{"formula": "GeSiO4", "sg": "Cmmm", "case": "under +2% of biaxial strain in the (001) plane ({001} on the underlying tetragonal axes)", "xc": "PBEsol", "computed widest band gap in the vicinity of the Fermi level [eV]": 2.684, "computed HOMO-LUMO gap [eV]": 2.684}
{"formula": "ZnTe", "sg": "I-4m2", "case": "neutral vacancy on the Zn sublattice (V_Zn), +1.6% biaxial strain in the (001) plane, 32-atom supercell", "xc": "PBEsol+D3", "computed widest band gap in the vicinity of the Fermi level [eV]": 1.332, "computed HOMO-LUMO gap [eV]": 0.000, "measured": "undoped ZnTe (zinc blende, F-43m): band gap = 2.25 eV"}
{"formula": "GaAl₅As₆", "sg": "P3m1", "case": "neutral Ga antisite on the As site (Ga_As) (site 1 of 6), 48-atom host supercell", "xc": "HSE03", "computed widest band gap in the vicinity of the Fermi level [eV]": 0.471, "computed HOMO-LUMO gap [eV]": 0.000}
{"formula": "Cs₂SiF₆", "sg": "Fm-3m", "case": "Sb dopant on a Si site (Sb_Si), 1/4 substitution", "xc": "HSE06@PBE", "computed widest band gap in the vicinity of the Fermi level [eV]": 4.512, "computed HOMO-LUMO gap [eV]": 1.542, "total spin magnetic moment of the cell [Bohr magnetons]": 1, "largest atomic spin magnetic moment [Bohr magnetons]": 0.269}
{"formula": "half-Heusler ScNiSb", "sg": "F-43m", "case": "Pt substituting for Ni, 1 in 16", "xc": "r2SCAN+rVV10", "computed widest band gap in the vicinity of the Fermi level [eV]": 0.276, "computed HOMO-LUMO gap [eV]": 0.276, "measured": "undoped ScNiSb (F-43m): band gap = 0.38 eV (Arrhenius fit of resistivity)"}
{"formula": "Ba₂SrTi₃O₉", "sg": "P4mm", "case": "Ga dopant on a Ti site (Ga_Ti) (site 3 of 3), 1/6 substitution", "xc": "LDA+U", "computed widest band gap in the vicinity of the Fermi level [eV]": 2.093, "computed HOMO-LUMO gap [eV]": 0.000}
{"formula": "Ge3Si5", "sg": "R3m", "case": "neutral O interstitial, 32-atom cell", "xc": "HSE06@PBE", "computed widest band gap in the vicinity of the Fermi level [eV]": 1.050, "computed HOMO-LUMO gap [eV]": 1.050}
{"formula": "Al2SeS", "sg": "P-6m2", "case": "Sb substituting for Se, 1 in 8", "xc": "PBE", "computed widest band gap in the vicinity of the Fermi level [eV]": 0.431, "computed HOMO-LUMO gap [eV]": 0.000}
{"formula": "In3Ga2P3As2", "sg": "Cm", "case": "neutral Ga vacancy (next to 3 As and 1 P), 30-atom cell", "xc": "HSE06", "computed widest band gap in the vicinity of the Fermi level [eV]": 0.287, "computed HOMO-LUMO gap [eV]": 0.000}
{"formula": "Cd₄Te₃Se", "sg": "P-43m", "case": "neutral Cd self-interstitial (Cdᵢ), 32-atom host supercell", "xc": "PBEsol", "computed widest band gap in the vicinity of the Fermi level [eV]": 0.409, "computed HOMO-LUMO gap [eV]": 0.000}
{"formula": "Na₂GaAlO₄", "sg": "Pc", "xc": "HSE06@PBE", "computed widest band gap in the vicinity of the Fermi level [eV]": 5.027, "computed HOMO-LUMO gap [eV]": 5.027}
{"formula": "SnSi3O8", "sg": "C2", "case": "Al substituting for Si (site 1 of 2), 1 in 6", "xc": "HSE06", "computed widest band gap in the vicinity of the Fermi level [eV]": 4.629, "computed HOMO-LUMO gap [eV]": 0.000, "total spin magnetic moment of the cell [Bohr magnetons]": 1, "largest atomic spin magnetic moment [Bohr magnetons]": 0.159}